- B1 ZnO, +1% biaxial strain in the (111) plane: PBE0@PBE calculated direct band gap 3.871 eV; vs lab value: unstrained ZnO (P63mc): band gap 3.37 eV (300 K)
- V2CSi [R-3m, rhombohedral]: revTPSS D(E) averaged from about 0.2 eV below to about 0.2 eV above EF 0.960 states/eV per atom, Fermi velocity averaged over the Fermi surface 2.827 10⁵ m/s
- PdPtCo2O4 [C2/m], +1.5% biaxial strain in the (100) plane: PBEsol unit cell dimension a 11.81 angstrom, b-axis lattice constant 2.854 angstrom, unit-cell parameter c 4.937 angstrom, density 9.745 g/cc, mean nearest-neighbour distance 1.917 angstrom, shortest Co–neighbor distance in the first coordination shell 1.893 angstrom
- ZnGeN2 [R3m, rhombohedral]: PBE average volume per atom 11.9 Å^3/atom; vs lab value: ZnGeN2 (Pna21): volume 11.40 Å³/atom (diffraction)
- Re2Pt2SnSb [R3m], on the lattice of Mn2Pt2SnSb: SCAN D(E) averaged from about 0.2 eV below to about 0.2 eV above EF 0.778 states/eV per atom, near-EF spin polarization -1.84 %, largest local spin magnetic moment μ_spin 1.382 Bohr magnetons
- MnFCl [F-43m, cubic]: r2SCAN (remark: not the ground state) largest local spin magnetic moment μ_spin 4.492 Bohr magnetons
- Hf2CN [Cm, monoclinic]: PET-OMat-S (machine-learned potential) energy relative to the C2/m ordering -5.412 meV atom⁻¹
- FeCo3PtNi3 [P-4m2, tetragonal]: r2SCAN (remark: doubtful: it includes the strain energy of another functional's geometry) ΔEf -0.07 eV per atom
- anatase TiO2, +3% biaxial strain in the (001) plane, other dimensions held: CHGNet 0.3.0+D3(BJ) (machine-learned potential) ΔE vs. the undeformed cell 26.55 meV atom⁻¹, mean in-plane normal stress in the tension-positive convention 11.69 GPa
- WZ AlAs, -1.5% biaxial strain in the (0001) plane: PBE0@PBE calculated direct band gap 3.412 eV; vs lab value: unstrained AlAs (zincblende, F-43m): smallest direct gap 3.1 eV (low temperature)
- TlF [Fm-3m, cubic]: r2SCAN+rVV10 average electron effective mass 0.27 m_e
- KYNb2O6 [P4/mmm, tetragonal]: MACE-MPA-0 (machine-learned potential) lowest Γ-point phonon frequency excluding acoustic modes (imaginary reported as negative) -124.5 1/cm
- GdIr4Ge2 [P4_2/mnm, tetragonal]: PBE+U ΔEf -0.52 eV per atom
- K2CuSbBr6 [Fm-3m]: r2SCAN calculated VBM–CBM gap 0.48 eV
- W3MoS4Se4 [P3m1, trigonal]: r2SCAN+rVV10 calculated VBM–CBM gap 0.85 eV
- Cd2AsBr [P3m1, trigonal]: r2SCAN+rVV10 average volume per atom 30.6 Å^3/atom